First-principles data

With LDA, we obtain for a 2D slab of ordered In0.5Ga0.5Te (remark: doubtful) a hole mass (harmonic mean over directions) of 0.234 m_e.
Calculations on Mg2PBr (space group P3m1) (-3.6% biaxial strain in the (0001) plane, other dimensions held) with PBE yield an energy relative to the unstrained cell of 24.93 meV/atom and a mean in-plane stress, positive in tension of -5.066 GPa.
Calculations on La2ZrN2S2 (space group P-6m2) with vdW-DF-cx (remark: doubtful: the gap is so narrow that the bands may be inverted) yield an electron effective mass of 0.23 electron masses.
With rSCAN, we obtain for Ta3SbN4O4 (space group Cm) (remark: doubtful) a hole mass (harmonic mean over directions) of 1.172 m_e.
With PBEsol, we obtain for InFe3O6 (indium iron oxide) (space group R3) (under biaxial strain of -1% in the (0001) plane) a magnetic moment of 0.50 μB per atom.
Calculations on V3Co2NiSi3 (vanadium cobalt nickel silicide) (space group P3m1) (uniaxial [1-100] strain of +1.6%) with PBEsol yield a magnetic moment of 0.07 μB per atom.
Calculations on a 2D slab of ZnSc2S4 (zinc scandium sulfide) with HSE03 yield a computed band gap of 0.00 eV.
With AM05, we obtain for SnSi4Ge5 (space group I-4) (-1% uniaxial strain along [001]) a hole mass (harmonic mean over directions) of 0.143 m_e.
With PBEsol, we obtain for Sn2PbSi (tin lead silicide) (space group P-4m2) a density of states within about 0.2 eV of the Fermi level of 0.130 states/eV per atom, a shear modulus (Hill average) of 20.59 GPa, a Young's modulus (Hill average) of 53.53 GPa, an elastic constant C11 of 74.44 GPa, an elastic constant C12 of 24.24 GPa and an elastic constant C13 of 34.52 GPa.
Calculations on Cd3MgZn2O6 (cadmium magnesium zinc oxide) (space group P31m) with MACE-MPA-0 (machine-learned potential) yield a formation energy of -1.52 eV per atom.
Calculations on Fe2NiO3 (space group C2/m) with PBE+U yield a lattice constant a of 5.205 Å, a lattice constant b of 9.413 Å, a lattice constant c of 3.107 Å and a β of the conventional cell of 126.4 °.
Calculations on SiSeBr2 (space group C2/m) with rVV10 yield a density of states within about 0.2 eV of the Fermi level of 0.280 states/eV per atom.
With PET-OMat-S (machine-learned potential), we obtain for InAlO3 (indium aluminum oxide) (space group P63/mmc) (uniaxial [0001] strain of -0.5%) a lowest optical phonon at the zone centre (negative if imaginary) of 91.99 cm⁻¹.
With LDA, we obtain for SnPtSe4 (tin platinum selenide) (space group P-3m1) (remark: doubtful: it relaxed to a cell whose proportions differ from the given one's by over 8%) a formation energy of -0.35 eV per atom.
Calculations on fluorite-type CoSi2 (under biaxial strain of -0.8% in the (001) plane) with GFN1-xTB (tight binding) yield a volume of 13.6 Å³ per atom. When unstrained CoSi2 (Fm-3m) is measured, the volume is 12.87 Å³/atom (diffraction).
With GLLB-SC, we obtain for h-BN (uniaxial [1-100] strain of +0.5%) a computed band gap of 6.32 eV. In the lab, unstrained BN (h-BN, P63/mmc) shows a band gap of 6.1 eV.
With r2SCAN, we obtain for intermetallic Au2PdIn3Sn6 (space group Cm) a density of states within about 0.4 eV of the Fermi level of 0.397 states/eV per atom.
Calculations on Co2WMoO8 (cobalt tungsten molybdenum oxide) (space group P2) with HSE03 yield a computed band gap of 2.25 eV.
Calculations on CuIn3As2Se2 (space group P-4m2) (-3% uniaxial strain along [110]) with PET-MAD-S 1.6 (machine-learned potential) yield a volume of 26.3 Å³ per atom.
With HSE06@PBE, we obtain for K2NaCl3 (potassium sodium chloride) (space group P-3m1) (under biaxial strain of +1.5% in the (0001) plane) a computed band gap of 6.34 eV.
Calculations on intermetallic Y2Zn17 (space group R-3m) (uniaxial [0001] strain of +1.2%) with LDA yield a computed band gap of 0.00 eV.
Calculations on MgIr2O4 (magnesium iridium oxide) (space group Fd-3m) (under biaxial strain of +3% in the (001) plane) with mBJ yield a hole mass (harmonic mean over directions) of 4.481 m_e.
Calculations on intermetallic ZrCd2 (space group I4/mmm) with PET-OMAD-S (machine-learned potential) yield a volume of 20.3 Å³ per atom.
Calculations on NaLaTi2O6 (sodium lanthanum titanium oxide) (space group P4/mmm) (under biaxial strain of -1% in the (110) plane) with PET-OMat-S+D3(BJ) (machine-learned potential) yield a volume of 11.6 Å³ per atom.